revPBE+D3 gives MgBr$_2$ (space group P$\bar{3}$m1) a volume of 26 Å^3/atom.
optB88-vdW predicts that hexagonal close-packed Os has a volume of 14 Å^3/atom. In experiments on it, the volume is 13.98 Å³/atom (diffraction).
revPBE predicts that ZrB$_{12}$ (space group Fm$\bar{3}$m) has a volume of 8 Å^3/atom. Experiment gives it a volume of 7.82 Å³/atom (293 K, diffraction).
revPBE predicts that VCu$_2$RbS$_4$ (space group Ama2) has an a-axis lattice constant of 7.706 angstrom, a b of 19.323 angstrom and a unit-cell edge length c of 5.496 angstrom. Measurements on it find a = 7.382, b = 18.187, c = 5.413 Å (293 K, diffraction, on the paper's own axes).
PET-OMATPES (a learned potential that was trained on r2SCAN), at its own relaxed structure and not DFT's gives Heusler Ru2MnSi (space group Fm-3m) a volume of 13 Å^3/atom.
GGA-PBE predicts that rock-salt EuS (space group Fm$\bar{3}$m) has a net magnetic moment μ of 3.5 μB/atom. Experiment gives EuS (Fm-3m) a saturation moment per atom of 3.48 μB (NaCl type).
GGA-PBE gives Sn$_3$Y$_5$ (space group P6$_3$/mcm) a net magnetic moment μ of 0.0 μB/atom.
LAK gives B1 NbC a volume of 11 Å^3/atom. In the lab, it shows a volume of 11.16 Å³/atom (diffraction).
r2SCAN+rVV10 gives Dy$_2$S$_3$ (space group Pnma) an a-axis lattice constant of 7.262 angstrom, a b of 3.863 angstrom and a unit-cell edge length c of 15.099 angstrom. When it is measured, a = 7.282, b = 3.878, c = 15.14 Å (295 K, powder X-ray diffraction, on the paper's own axes).
r2SCANh gives barite (BaSO$_4$) a G (polycrystalline average) of 20.6 GPa, a Young's modulus (isotropic average) of 55.5 GPa, a Poisson coefficient ν in the isotropic approximation of 0.344, a second-order elastic constant C$_{11}$ of 98.1 GPa, a second-order elastic constant C$_{12}$ of 52.3 GPa and a second-order elastic constant C$_{13}$ of 35.2 GPa. Experimentally, BaSO4 (Pnma) has a shear modulus of 22.3 GPa (barite), a Young's modulus of 57.8 GPa (barite, polycrystal, natural massive barite) and a Poisson's ratio of 0.31 (barite, isotropic polycrystal average).
GGA-PBEsol predicts that Co$_3$S$_4$ (space group Fd$\bar{3}$m) has a volume of 14 Å^3/atom. Experiment gives it a volume of 14.84 Å³/atom (diffraction).
PBE0 gives MnCoNiLi$_3$O$_6$ (space group C2) (remark: in its own antiferromagnetic order) a net magnetic moment μ of 0.0 μB/atom.
BLYP gives tetragonal CsO$_2$ (space group I4/mmm) an a-axis lattice constant of 4.556 angstrom and a unit-cell edge length c of 7.491 angstrom. Measurements on it find a = 4.469, c = 7.324 Å (295 K, synchrotron X-ray powder diffraction).
RPA predicts that rutile FeF$_2$ (space group P4$_2$/mnm) (based on the r²SCAN + U crystal structure) (remark: from ferromagnetic bcc Fe and F₂ molecules) has a ΔE$_f$ of -2.4 eV per atom. As measured, it has a formation enthalpy of -711.6 kJ/mol (298 K).
LAK gives CaGeO$_3$ perovskite (space group Pnma) a volume of 11 Å^3/atom. Experiment gives CaGeO3 (Pnma) a volume of 10.32 Å³/atom (diffraction).
HSEsol gives wurtzite-derived Zn$_2$PN$_3$ a calculated VBM–CBM gap of 4.3 eV. When it is measured, the band gap is 3.8 eV (powder, 295 K, diffuse reflectance).